DFT results

According to DFT (PBEsol), the (11-20) surface of NiCo2SiGe (P3m1) (7.6 Å film) has an average distance from each atom to its closest neighbor of 2.306 Å, a distance between the top and bottom atomic planes of the slab of 5.981 Å and a closest atom–atom distance of 2.182 Å.
According to PET-OMAD-S (machine-learned potential), Bi substituting for Ta in TaNbC2 (P-6m2) (1 in 8) has a ΔE_sub of 6.56 eV.
At the PBEsol+D3 level, Sb on the S site (site 1 of 3) in ZnS (R3m, #160) (1 in 12) shows a ΔE_sub of 3.69 eV.
At the optB88-vdW level, the (0001) Nb3Te4 surface (P63/m, #176) (5.5 Å film) shows a DOS near EF (about ±0.2 eV) of 0.620 states/eV per atom.
According to DFT (LDA), cubic perovskite CaCsCl3 has a V/N of 29.2 A^3/atom.
Experimentally, MnO2 (P42/mnm) has an ordered moment of 2.34 μB (for Mn). According to hybrid DFT (HSE06), rutile MnO2 has a max. atomic spin moment ms of 2.513 Bohr magnetons.
At the DFT (PBE) level, NbTaLiNaO6 (R3, #146) shows a density of 5.306 g cm⁻³, an average distance from each atom to its closest neighbor of 1.976 Å, a lattice constant a of 5.324 Å, a c of 15.29 Å, a mean separation ⟨d⟩ between niobium and its 3 closest neighbors of 1.894 Å and a mean separation ⟨d⟩ between tantalum and its 3 closest neighbors of 1.929 Å.
At the DFT (PBE) level, the (100) Pt2GeSi surface (Pmn21, #31) (3.7 Å film) shows a work function Φ of 4.84 eV.